crystal, symmetry, case, method, volume [Å³/atom], measured
Sn2Ge2SSe3, Pm, 2 + 2 superlattice, rev-vdW-DF2, 24.8, -
Al1 In1 O3, "R3c, No. 161", -, DFT (PBE), 10.5, -
Ga1 Li1 O2, "P3m1, No. 156", -, SevenNet-0 (machine-learned potential), 11.2, Ga1 Li1 O2 (Pna21): volume 10.75 Å³/atom (diffraction)
Mo2S3Se, P3m1, -, SevenNet-l3i5+D3(BJ) (machine-learned potential), 18.0, -
Cd1 Se1 Te1 Zn1, "P3m1, No. 156", -, MACE-MPA-0+D3(BJ) (machine-learned potential), 28.6, -
Ba2 O6 Ti1 Zr1, "P4/mmm, No. 123", superlattice period 2 + 2, r2SCAN meta-GGA, 13.8, -
Li1 S2 Sb1, "P4/mmm, No. 123", -, PBE+D3(BJ), 19.3, -
Cd3 Hg1 Se2 Te2, "P3m1, No. 156", -, Stillinger-Weber (force field), 30.7, -
Ba1 O4 Sr1, "P4/mmm, No. 123", superlattice period 1 + 1, PBE+D3, 15.7, -
Al1 As3 Ga1 In2 P1, "R3m, No. 160", superlattice period 1 + 1, DFT (PBE), 25.7, -
As1 B4 N2 P1, "R3m, No. 160", superlattice period 1 + 1, PET-OMat-S (machine-learned potential), 9.3, -
Hf1 N2 Zr1, "C2/m, No. 12", -, PET-OMat-S (machine-learned potential), 11.9, -